| Formula | Space group | Case | Method | Remark | Result | experiment |
|---|---|---|---|---|---|---|
| orthorhombic Ti3ZrO8 | C222 | +1.6% (010) biaxial strain | HSE03 | - | calculated smallest direct gap 3.341 eV | - |
| antifluorite sodium oxide | - | uniaxial ε_[111] = +2.4%, ε_⊥ = 0 | DFT (LDA) | without LO-TO splitting | highest optical phonon frequency at Γ 302 cm⁻¹ | - |
| monoclinic SnAg2Au3 | C2/m | -1.2% (001) biaxial strain | MACE-MPA-0 (machine-learned potential) | - | total energy per atom referenced to zero strain 2.205 meV atom⁻¹; ⟨σ_∥⟩ (tension positive) -1.575 GPa | - |
| wurtzite zinc sulfide | - | - | RPBE | - | calculated smallest direct gap 2.086 eV | band gap = 3.91 eV (2H, 2 K, gap at Gamma) |
| tetragonal Ti2ZrN3 | I4/mmm | - | PET-OMAD-S (machine-learned potential) | - | ΔH_f -1.91 eV atom⁻¹ | - |
| pyrite-type nickel diarsenide | - | - | DFT (LDA) | - | mass density 7.628 g/cm³; mean NN distance 2.349 Å; lattice parameter along the a axis 5.663 Å; d_min(Ni–any atom) 2.349 Å | density = 7.24 g/cm³ (pyrite, 298 K), a = 5.763 Å (pyrite, 298 K) |
| halite (sodium chloride) | - | +2% axial strain in the [001] direction | revPBE | - | lowest ω_opt(Γ) (< 0 if imaginary) 105.3 cm⁻¹ | - |
| monoclinic Ir3Mn3La2Ge4 | P2/m | -0.75% (001) biaxial strain | DFT-PBE | - | average DOS within approximately ±0.4 eV of the Fermi level 0.576 states/eV per atom; spin polarization P close to the Fermi level -39.19 %; max. atomic spin moment m_s 2.962 μ_B | - |
| Mg3SeTe2 | P3m1 | - | DFT (r2SCAN) | - | average volume per atom 31.1 Å³ per atom | - |
| monoclinic silver carbonate | - | +3% (100) biaxial strain | DFT-PBEsol | - | lowest ω_opt(Γ) (< 0 if imaginary) 22.13 cm⁻¹ | - |
| Hf2S3Se | P3m1 | - | PET-OMAD-S+D3(BJ) (machine-learned potential) | - | average volume per atom 20.8 Å³ per atom | - |
| AlB3N4 | Pmm2 | at 6 GPa | GLLB-SC | - | m_e* 0.99 m₀ | - |
| rhombohedral WSSe | R3m | +0.75% (0001) biaxial strain | GFN1-xTB (tight binding) | - | lowest ω_opt(Γ) (< 0 if imaginary) 212.6 cm⁻¹ | - |
| trigonal CuLi2N | P3m1 | uniaxial ε_[11-20] = +4.5%, ε_⊥ = 0 | DFT-PBEsol | - | mean NN distance 1.978 Å; shortest Li–X distance (X in the first shell) 1.898 Å; longest Li–X distance (X = first-shell neighbor) 2.556 Å | - |
| trigonal Mg4As2O9 | P-3 | pressure: 8 GPa | DFT-PBE | doubtful | hole effective mass m_h* harmonically averaged over directions 2.312 m₀ | - |
| TaWSSe3 | P3m1 | - | PBE+D3(BJ) | - | average volume per atom 19.9 Å³ per atom | - |
| AgAl | P-6m2 | - | r2SCAN+rVV10 | - | calculated bandgap 0.00 eV | - |
| GeSe | P63mc | - | HSEsol | - | calculated bandgap 1.25 eV | GeSe (Pnma): band gap = 1.13 eV (single crystal, room-temperature absorption) |
| TaSi3C4 | P3m1 | +1.5% uniaxial strain along [11-20] | DFT (r2SCAN) | - | average volume per atom 11.4 Å³ per atom | - |
| Ta2Si4C5 | R-3m | at 3 GPa | DFT-PBEsol | - | calculated bandgap 0.00 eV | - |
| orthorhombic W3N8 | Cmmm | - | rev-vdW-DF2 | - | average DOS within approximately ±0.4 eV of the Fermi level 0.747 states/eV per atom | - |
| tetragonal PbZr2SiO8 | I-4m2 | +0.8% axial strain in the [001] direction | DFT-PBEsol | - | lattice parameter along the a axis 6.751 Å; lattice parameter c 6.547 Å; mass density 6.073 g/cm³; mean NN distance 1.884 Å; shortest Si–X distance (X in the first shell) 1.660 Å; longest Si–X distance (X = first-shell neighbor) 1.660 Å | - |
| tetragonal Ni6PtMn | P4/mmm | uniaxial ε_[110] = +2%, ε_⊥ = 0 | MACE-MPA-0 (machine-learned potential) | - | total energy per atom referenced to zero strain 4.781 meV atom⁻¹; uniaxial tensile stress (negative in compression) 6.255 GPa | - |
| CoNiSi | P3m1 | - | vdW-DF | - | average DOS within approximately ±0.2 eV of the Fermi level 0.722 states/eV per atom | - |